compound  space group  theory  elastic tensor component C33 [GPa]  elastic tensor component C44 [GPa]  elastic tensor component C66 [GPa]  experimental value
hcp rhenium  -  DFT-LDA  734  178  188  C33 717 GPa (hexagonal, single crystal, 293 K, ultrasonic), C44 163 GPa (hcp, single crystal), C66 171.4 GPa (hexagonal, single crystal, 298 K)
hematite (ferric oxide)  -  r²SCAN+rVV10  314  83.9  92.6  C33 299.2 GPa (single crystal, 298 K, ultrasonic), C44 85 GPa (hematite, single crystal, 298 K, sample quality questionable), C66 93.5 GPa (hematite, single crystal)
inyoite (CaB3O3(OH)5·4H2O)  -  PBE+D3  59.8  21.9  17.6  -
hcp zinc  P63/mmc, #194  r²SCAN+D4  74.5  50.0  77.7  C33 63.47 GPa (hcp, single crystal, 295 K, adiabatic), C44 38.8 GPa (single crystal, 300 K), C66 63.6 GPa (single crystal, 295 K, ultrasonic pulse)
crednerite (CuMnO2)  -  B3LYP  355  31.4  45.3  -
epsilon-FeSi  P213  RPBE  367  150  150  C44 125.2 GPa (single crystal, 300 K)
ulexite (NaCaB5O6(OH)6·5H2O)  -  PBE+D3  68.7  19.7  14.7  -
titanium tin carbide MAX phase  -  rVV10  254  91.7  86.0  -
TiP-type molybdenum monocarbide  -  hybrid DFT (HSE06)  531  138  207  -
Cs2W3O9(TeO3)  P63  BLYP  34.3  9.7  33.1  -
cobalt triphosphide skutterudite  -  OFR2  340  119  119  -
rock salt lanthanum monosulfide  Fm-3m, #225  rVV10  193  22.0  22.0  -
rock-salt ZrC  Fm-3m  revPBE  444  151  151  C44 160 GPa (rock salt (B1))
TbVO4  I41/amd  SCAN  328  48.2  16.5  C66 13.1 GPa
sphalerite-type cadmium selenide  -  RPBE  50.8  21.0  21.0  -
galenobismutite (PbBi2S4)  -  vdW-DF3-opt2  87.3  37.4  25.7  -